Formula, Space group, System, Theory, Remark, Result, measured
CaTa2O6, C2/m, "neutral Ca vacancy, 36-atom cell", HISS, doubtful, theoretical largest E_g near the Fermi energy 3.157 eV, undoped CaTa2O6 (phase not stated): band gap 4.0 eV
IrSbTe, "P213, cubic", "Si-on-Sb substitution (SiSb), site fraction 1/8", DFT-PBEsol, -, theoretical largest E_g near the Fermi energy 0.494 eV; theoretical ε(lowest unoccupied) − ε(highest occupied) 0.000 eV, -
ordered Mg0.5Zn0.5S, "Pna21, orthorhombic", "neutral Zn-on-Mg antisite defect (ZnMg), cell size N_atoms = 32", DFT-HSE06, -, theoretical largest E_g near the Fermi energy 3.833 eV; theoretical ε(lowest unoccupied) − ε(highest occupied) 3.833 eV, -
magnesium beryllium telluride MgBe2Te3, "Cc, monoclinic", "B-on-Be substitution (BBe) (site 1 of 2), site fraction 1/12", DFT-PBEsol, -, theoretical largest E_g near the Fermi energy 1.745 eV; theoretical ε(lowest unoccupied) − ε(highest occupied) 0.000 eV, -
Ca2Al2O5, Ima2, -, HISS, -, theoretical largest E_g near the Fermi energy 6.334 eV; theoretical ε(lowest unoccupied) − ε(highest occupied) 6.334 eV, -
calcium tin oxide CaSn2O4, "Imma, orthorhombic", "Ga-on-Sn substitution (GaSn) (6-fold site), site fraction 1/8", DFT (LDA), -, theoretical largest E_g near the Fermi energy 0.977 eV; theoretical ε(lowest unoccupied) − ε(highest occupied) 0.000 eV, -
LaHCl2, "P63/mmc, hexagonal", "neutral Li at an interstitial site (Li_{i}), cell size N_atoms = 32", HSE06+D3(BJ), -, theoretical largest E_g near the Fermi energy 5.413 eV; theoretical ε(lowest unoccupied) − ε(highest occupied) 0.000 eV, -
n = 2 Ruddlesden–Popper Sr3Ti2O7, -, "In-on-Sr substitution (InSr) (12-fold site), site fraction 1/6", DFT-PBEsol, -, theoretical largest E_g near the Fermi energy 1.072 eV; theoretical ε(lowest unoccupied) − ε(highest occupied) 0.000 eV, "undoped Sr3Ti2O7 (I4/mmm): band gap 3.44 eV (powder, 295 K, diffuse reflectance)"
1T-SnSe2, "P-3m1, trigonal", "W-on-Sn substitution (WSn), site fraction 1/9", DFT-HSE06, -, theoretical largest E_g near the Fermi energy 0.297 eV; theoretical ε(lowest unoccupied) − ε(highest occupied) 0.000 eV, "undoped SnSe2 (trigonal, P-3m1): band gap 0.97 eV (indirect)"
Bi3O4Br, "P4/mmm, tetragonal", "Ge-on-Bi substitution (GeBi) (8-fold site), site fraction 1/12", evGW@r2SCAN, doubtful, theoretical largest E_g near the Fermi energy 1.241 eV, -
aluminum antimonide AlSb, "F-43m, cubic", "As-on-Al substitution (AsAl), site fraction 1/27", AM05, -, theoretical largest E_g near the Fermi energy 0.484 eV; theoretical ε(lowest unoccupied) − ε(highest occupied) 0.484 eV, "undoped AlSb (zincblende, F-43m): band gap 1.63 eV"
Ga7P6As, "R3m, rhombohedral", "Si-on-Ga substitution (SiGa) (site 6 of 7), site fraction 1/21", r2SCAN+rVV10, -, theoretical largest E_g near the Fermi energy 1.396 eV; theoretical ε(lowest unoccupied) − ε(highest occupied) 0.000 eV, -